First-principles data

We ran DFT-r2SCAN on YInAs2O8 (space group I-4m2) and found that its net spin moment is 0.00 Bohr magnetons per atom.
When a (110) slab of Sc3Se (space group Pnma) is calculated with DFT-r2SCAN, the surface formation energy is 1.11 J m-2.
When Pd2S3 (space group Pmmn) is calculated with DFT-r2SCAN, the ΔE_f is -0.33 eV atom⁻¹.
When a (010) slab of HfNiTe2 (space group Cmce) (without spin polarization) is calculated with r2SCAN+rVV10, the surface formation energy is 0.18 J m-2.
When rhombohedral sodium metaniobate (space group R3c) is calculated with DFT-HSE06, the theoretical min. direct gap is 4.30 eV. Experimentally, NaNbO3 (Pbcm) has a smallest direct gap of 4.45 eV (295 K, spectroscopic ellipsometry).
When a (100) slab of InRu4Hf3 (space group Im-3m) is calculated with DFT-r2SCAN, the surface formation energy is 2.62 J m-2.
We ran DFT-r2SCAN on Zr3La4O12 (space group R-3) and found that its net spin moment is 0.00 Bohr magnetons per atom.
We ran r2SCAN+rVV10 on ZrSeCl (space group Pmmn) and found that its net spin moment is 0.00 Bohr magnetons per atom.
We ran DFT-PBEsol on Nb14S5 (space group Pnma) and found that its net spin moment is 0.00 Bohr magnetons per atom.
When CuGa3As2Te2 (space group P-4m2) is calculated with r2SCAN+rVV10, the net spin moment is 0.00 Bohr magnetons per atom.
We ran DFT-r2SCAN on NbTe5 (space group Cmcm) and found that its highest magnetic moment on any atom is 0.70 Bohr magnetons, its saturation magnetization is 0.00 T, its absolute spin polarisation at the Fermi level is 0.00 % and its energy change from FM to the most stable non-FM ordering is -26 meV per magnetic atom.
When Cr3TlS5 (space group C2/m) is calculated with r2SCAN+rVV10, the net spin moment is 0.00 Bohr magnetons per atom.
We ran DFT-HSE06 on thortveitite-type indium digermanate (space group C2/m) and found that its ΔE_f is -1.69 eV atom⁻¹.
When zinc orthosilicate-III (space group Pnma) is calculated with r2SCAN+rVV10, the ΔE_f is -2.27 eV atom⁻¹. In experiments on Zn2SiO4 (R-3), the formation enthalpy is -1636.7 kJ/mol (298 K).
We ran r2SCAN+rVV10 on a (101) slab of In2CdSiAs4 (space group I-42m) and found that its surface formation energy is 0.87 J m-2.
We ran r2SCAN+rVV10 on RhBi7Sb24Se48 (space group Cm) and found that its volumetric mass density is 6.07 g/cm^3, its energy above the convex hull of competing phases is 41 meV atom⁻¹ and its cohesive energy E_c is 3.05 eV atom⁻¹.
We ran DFT-r2SCAN on BaAl3Si (space group I4mm) and found that its ΔE_f is -0.28 eV atom⁻¹.
We ran DFT-HSE06 on a neutral Se vacancy in CsMgScSe3 (space group Cmcm) (Se-rich) and found that its formation enthalpy is 3.59 eV.
We ran DFT-r2SCAN on interstitial C in RuO3 (space group P6322) and found that its binding energy E_b of one inserted C atom is 4.03 eV, its excess volume of the cell with one added C atom over the pristine cell is 9.1 Å3 and its M_tot(host cell + one C atom) − M_tot(host cell) is 0.00 Bohr magnetons.
When Ge2SiSe6 (space group C2/c) is calculated with r2SCAN+rVV10, the bulk elastic modulus is 23 GPa.
When a (100) slab of GaAg2TlTe4 (space group I-4) is calculated with the study of adsorption in HSE06+D4 (starting from r2SCAN's structures) (remark: at this coverage), the H adsorption energy (HSE06+D4) is 0.45 eV.
When the (001) surface of NaTaO3 (space group C2/m) is calculated with HSE06, as a correction to r2SCAN+rVV10, the HSE06-calculated ionization energy (IE) is 6.72 eV and the EA (HSE06, most stable surface) is 1.44 eV.
When TaLi7O6 (space group P1) is calculated with DFT-r2SCAN, the theoretical min. direct gap is 5.22 eV.
When a neutral vacancy on the Sr sublattice in ZnPd3Sr4 (space group Pmm2) is calculated with r2SCAN+rVV10, the net magnetic moment of the vacancy supercell relative to the pristine supercell is 0.00 Bohr magnetons.